When MoPRh in Pnma, no. 62 is calculated with r2SCAN, quasi-harmonic to first order, the mean linear thermal expansion at 300 K by r2SCAN is 6.9 10⁻⁶/K, the mean linear thermal expansion from 300 to 1000 K by r2SCAN is 7.4 10⁻⁶/K, the mean Grüneisen parameter at 300 K by r2SCAN is 1.88 and the thermal pressure coefficient at 300 K by r2SCAN is 5.12 MPa/K. We ran r2SCAN, quasi-harmonic to first order on In3Tm2 in P4/m, no. 83 and found that its mean linear thermal expansion at 300 K by r2SCAN is 16.7 10⁻⁶/K, its mean linear thermal expansion from 300 to 1000 K by r2SCAN is 16.9 10⁻⁶/K, its mean Grüneisen parameter at 300 K by r2SCAN is 1.86 and its thermal pressure coefficient at 300 K by r2SCAN is 3.08 MPa/K. When dihafnium silicide in I4/mcm, no. 140 is calculated with r2SCAN, quasi-harmonic to first order, the mean linear thermal expansion at 300 K by r2SCAN is 6.9 10⁻⁶/K, the mean linear thermal expansion from 300 to 1000 K by r2SCAN is 7.4 10⁻⁶/K, the mean Grüneisen parameter at 300 K by r2SCAN is 1.46, the thermal pressure coefficient at 300 K by r2SCAN is 3.02 MPa/K, the thermal expansion along a at 300 K by r2SCAN is 5.2 10⁻⁶/K and the thermal expansion along b at 300 K by r2SCAN is 5.2 10⁻⁶/K. When MoZn7 in Fm-3m, no. 225 is calculated with r2SCAN, quasi-harmonic to first order, the mean linear thermal expansion at 300 K by r2SCAN is 15.7 10⁻⁶/K, the mean linear thermal expansion from 300 to 1000 K by r2SCAN is 16.2 10⁻⁶/K, the mean Grüneisen parameter at 300 K by r2SCAN is 1.96 and the thermal pressure coefficient at 300 K by r2SCAN is 5.45 MPa/K. We ran r2SCAN+rVV10, quasi-harmonic to first order on aluminium nitride in F-43m, no. 216 and found that its mean linear thermal expansion at 300 K by r2SCAN is 3.1 10⁻⁶/K, its mean linear thermal expansion from 300 to 1000 K by r2SCAN is 4.9 10⁻⁶/K, its mean Grüneisen parameter at 300 K by r2SCAN is 0.80 and its thermal pressure coefficient at 300 K by r2SCAN is 1.90 MPa/K. In experiments on AlN (P63mc), the linear thermal expansion coefficient is 4.4 10⁻⁶/K (ceramic, >99.8% purity). We ran r2SCAN, quasi-harmonic to first order on Pb2TeSe in R-3m and found that its mean linear thermal expansion at 300 K by r2SCAN is 26.3 10⁻⁶/K, its mean Grüneisen parameter at 300 K by r2SCAN is 2.84 and its thermal pressure coefficient at 300 K by r2SCAN is 3.61 MPa/K. We ran r2SCAN, quasi-harmonic to first order on ZrGeO4 in I41/a and found that its mean linear thermal expansion at 300 K by r2SCAN is 4.8 10⁻⁶/K, its mean linear thermal expansion from 300 to 1000 K by r2SCAN is 6.2 10⁻⁶/K, its mean Grüneisen parameter at 300 K by r2SCAN is 1.12, its thermal pressure coefficient at 300 K by r2SCAN is 3.17 MPa/K, its thermal expansion along a at 300 K by r2SCAN is 3.5 10⁻⁶/K and its thermal expansion along b at 300 K by r2SCAN is 3.5 10⁻⁶/K. We ran r2SCAN, quasi-harmonic to first order on WFe2 in P63/mmc and found that its mean linear thermal expansion at 300 K by r2SCAN is 5.4 10⁻⁶/K, its mean linear thermal expansion from 300 to 1000 K by r2SCAN is 5.6 10⁻⁶/K, its mean Grüneisen parameter at 300 K by r2SCAN is 1.20 and its thermal pressure coefficient at 300 K by r2SCAN is 3.59 MPa/K. We ran r2SCAN, quasi-harmonic to first order on hafnon (hafnium(IV) silicate) and found that its mean linear thermal expansion at 300 K by r2SCAN is 2.8 10⁻⁶/K, its mean linear thermal expansion from 300 to 1000 K by r2SCAN is 3.9 10⁻⁶/K, its mean Grüneisen parameter at 300 K by r2SCAN is 0.76, its thermal pressure coefficient at 300 K by r2SCAN is 1.95 MPa/K, its thermal expansion along a at 300 K by r2SCAN is 2.1 10⁻⁶/K and its thermal expansion along b at 300 K by r2SCAN is 2.1 10⁻⁶/K. As measured, it has a linear thermal expansion coefficient of 3.6 10⁻⁶/K (298 to 1573 K, XRD) and a linear thermal expansion coefficient of 3.2 10⁻⁶/K (in the basal plane, 298 to 1073 K, high-temperature XRD). When 3R delafossite CuO2Y is calculated with r2SCAN, quasi-harmonic to first order, the mean linear thermal expansion at 300 K by r2SCAN is 2.3 10⁻⁶/K, the mean linear thermal expansion from 300 to 1000 K by r2SCAN is 3.5 10⁻⁶/K, the mean Grüneisen parameter at 300 K by r2SCAN is 0.39 and the thermal pressure coefficient at 300 K by r2SCAN is 0.85 MPa/K. We ran r2SCAN, quasi-harmonic to first order on rock salt scandium monoantimonide in Fm-3m, no. 225 and found that its mean linear thermal expansion at 300 K by r2SCAN is 10.8 10⁻⁶/K, its mean linear thermal expansion from 300 to 1000 K by r2SCAN is 11.3 10⁻⁶/K, its mean Grüneisen parameter at 300 K by r2SCAN is 1.45 and its thermal pressure coefficient at 300 K by r2SCAN is 2.25 MPa/K. We ran r2SCAN, quasi-harmonic to first order on dysprosium monophosphide in Fm-3m, no. 225 and found that its mean linear thermal expansion at 300 K by r2SCAN is 8.9 10⁻⁶/K, its mean linear thermal expansion from 300 to 1000 K by r2SCAN is 9.3 10⁻⁶/K, its mean Grüneisen parameter at 300 K by r2SCAN is 1.44 and its thermal pressure coefficient at 300 K by r2SCAN is 2.42 MPa/K. When La6MoO12 in R-3, no. 148 is calculated with r2SCAN, quasi-harmonic to first order, the mean linear thermal expansion at 300 K by r2SCAN is 9.7 10⁻⁶/K, the mean linear thermal expansion from 300 to 1000 K by r2SCAN is 10.6 10⁻⁶/K, the mean Grüneisen parameter at 300 K by r2SCAN is 1.72 and the thermal pressure coefficient at 300 K by r2SCAN is 3.72 MPa/K. When N3ScTi2 in P-3m1, no. 164 is calculated with r2SCAN, quasi-harmonic to first order, the mean linear thermal expansion at 300 K by r2SCAN is 7.2 10⁻⁶/K, the mean linear thermal expansion from 300 to 1000 K by r2SCAN is 8.8 10⁻⁶/K, the mean Grüneisen parameter at 300 K by r2SCAN is 1.82 and the thermal pressure coefficient at 300 K by r2SCAN is 5.57 MPa/K.